| Formula | Space group | Case | experimental value | Theory | Remark | Result |
|---|---|---|---|---|---|---|
| CdPb3Te4 | No. 221 | +1.6% (001) biaxial strain | - | r2SCAN | doubtful: the k-mesh, or the interpolation on it, may be too coarse | near-Fermi-level density of states (DOS, window half-width ≈ 0.2 eV) 0.064 states/eV per atom |
| bcc indium | - | - | In (I4/mmm): volume 25.49 Å³/atom (diffraction) | PBE | - | V/N 28.0 Å3/atom |